Simulation summary

crystal  space group  system  functional  remark  volume [Å³/atom]  experiment
La2Fe2Al2C  No. 12  -  MS-PBEl  -  19  -
BaI2  P-62m  -  PET-MAD-S 1.6 (machine-learned potential)  -  42  BaI2 (Pnma): volume 42.18 Å³/atom (diffraction)
LaYAuZn  No. 99  -  LAK  -  26  -
Y4As3N  No. 221  -  DFT-r2SCAN  -  22  -
RhGeO4  No. 65  -1% uniaxial strain along [010]  vdW-DF3-opt1  -  10  -
ScZrPd4Ga2  No. 187  -  DFT-r2SCAN  -  17  -
Au3Sn2In  No. 187  -  DFT-r2SCAN  -  23  -
AuCu4Pd  No. 216  -  PET-OMat-S (machine-learned potential)  -  13  -
BaFeRuO6  P312  -  LAK  -  15  -
Ag2Zn3  No. 164  -  DFT-r2SCAN  -  17  -
CdZnTe2  No. 156  -  DFT-r2SCAN  -  32  -
RuCuAl4  No. 156  -  MS-B86bl  -  15  -
Sr2K2NiO2Se2  No. 139  -  DFT-r2SCAN  doubtful  21  -
VFe  Pm-3m  -  DFT-r2SCAN  doubtful  13  volume 12.32 Å³/atom (diffraction)
In2S3 (indium sulfide)  No. 12  -  DFT-PBEsol  -  23  In2S3 (R-3c): volume 21.83 Å³/atom (diffraction)
Na2Al2SSe3  No. 5  -  DFT-r2SCAN  -  25  -